First-principles data

hybrid DFT (HSE06) gives CaFeSi2O6 (#15) an E (HSE06) of 125 GPa, a shear elastic modulus of 48 GPa, a volumetric elastic modulus of 108 GPa, a smallest directional shear modulus of 21.6 GPa and an A^U of 1.625. Experiment gives it a shear modulus of 61.8 GPa (Brillouin scattering) and a bulk modulus of 118 GPa (single crystal, single-crystal X-ray P-V data to 9.97 GPa). hybrid DFT (HSE06) gives ScVO3 (#73) an E (HSE06) of 236 GPa, a shear elastic modulus of 90.5 GPa, a HSE06 bulk modulus of 198 GPa and a ν_poly of 0.302. hybrid DFT (HSE06) gives orthorhombic Y2TiO5 (Pnma) an E (HSE06) of 189 GPa, a shear elastic modulus of 73.5 GPa and a HSE06 bulk modulus of 148 GPa. hybrid DFT (HSE06) gives β-Si3N4 an E (HSE06) of 335 GPa, a shear elastic modulus of 130.6 GPa, a HSE06 bulk modulus of 257 GPa and a ν_poly of 0.283. Experiment gives it a Young's modulus of 310 GPa (ceramic, hot-pressed, Si3N4 > 95%), a shear modulus of 126 GPa (β, ceramic, isotropic polycrystal) and a bulk modulus of 236 GPa (β). hybrid DFT (HSE06) predicts that La6UO12 (#148) has an E (HSE06) of 142 GPa, a shear modulus (HSE06) of 54 GPa and a volumetric elastic modulus of 127.4 GPa. hybrid DFT (HSE06) predicts that CuV2O6 (P-1) has an E (HSE06) of 75 GPa, a shear elastic modulus of 31.3 GPa, a volumetric elastic modulus of 42 GPa and a smallest directional shear modulus of 12.0 GPa. hybrid DFT (HSE06) predicts that Na2Te2 (#194) has an E (HSE06) of 22 GPa, a shear elastic modulus of 8.4 GPa, a HSE06 bulk modulus of 19 GPa and a ν_poly of 0.305. hybrid DFT (HSE06) gives Gd2Ni2O5 (P4/mmm) an E (HSE06) of 137 GPa, a shear modulus (HSE06) of 51 GPa and a volumetric elastic modulus of 148.6 GPa. hybrid DFT (HSE06) predicts that LaYO3 (#73) has an E (HSE06) of 145 GPa, a shear modulus (HSE06) of 55 GPa, a HSE06 bulk modulus of 134 GPa and an E/ρ of 26.2 GPa cm³/g. hybrid DFT (HSE06) predicts that Cd6MnO8 (#225) has an E (HSE06) of 136 GPa, a shear elastic modulus of 50.8 GPa, a volumetric elastic modulus of 138 GPa, a smallest directional shear modulus of 47.7 GPa and a Pugh's ratio B/G of 2.72. hybrid DFT (HSE06) gives Ni2GeO4 (#227) an E (HSE06) of 241 GPa, a shear modulus (HSE06) of 92 GPa, a HSE06 bulk modulus of 207 GPa and a specific acoustic impedance of 44.66 MRayl. As measured, Ni2GeO4 (Fd-3m) has a bulk modulus of 203 GPa. hybrid DFT (HSE06) predicts that ilmenite-type MnTiO3 has an E (HSE06) of 181 GPa, a shear elastic modulus of 68.2 GPa and a HSE06 bulk modulus of 178 GPa. Experiment gives it a bulk modulus of 170 GPa. hybrid DFT (HSE06) gives SrEr2S4 (#62) an E (HSE06) of 91 GPa, a shear elastic modulus of 35.7 GPa, a HSE06 bulk modulus of 66 GPa and a ν_poly of 0.270. hybrid DFT (HSE06) predicts that TiSn2O4 (#135) has an E (HSE06) of 55 GPa, a shear elastic modulus of 20 GPa, a volumetric elastic modulus of 73 GPa and a Debye temperature of 261.3 K. hybrid DFT (HSE06) gives palmierite-type Ba3Nb2O8 an E (HSE06) of 66 GPa, a shear elastic modulus of 25 GPa, a volumetric elastic modulus of 70.7 GPa and a smallest directional shear modulus of 17.6 GPa. hybrid DFT (HSE06) gives La3FeO6 (Cmc21) an E (HSE06) of 128 GPa, a shear elastic modulus of 49 GPa, a volumetric elastic modulus of 121.6 GPa and a smallest directional shear modulus of 35.9 GPa. hybrid DFT (HSE06) predicts that LiNi3AlO5 (#12) has an E (HSE06) of 286 GPa, a shear modulus (HSE06) of 114 GPa, a HSE06 bulk modulus of 192 GPa and a specific acoustic impedance of 43.76 MRayl. hybrid DFT (HSE06) predicts that Ba3Y2Cu2PtO10 (#12) has an E (HSE06) of 143 GPa, a shear elastic modulus of 55.3 GPa and a HSE06 bulk modulus of 115 GPa. hybrid DFT (HSE06) predicts that Mn2Fe3Cr(PO4)6 (#1) has an E (HSE06) of 140 GPa, a shear elastic modulus of 53.2 GPa and a HSE06 bulk modulus of 128 GPa.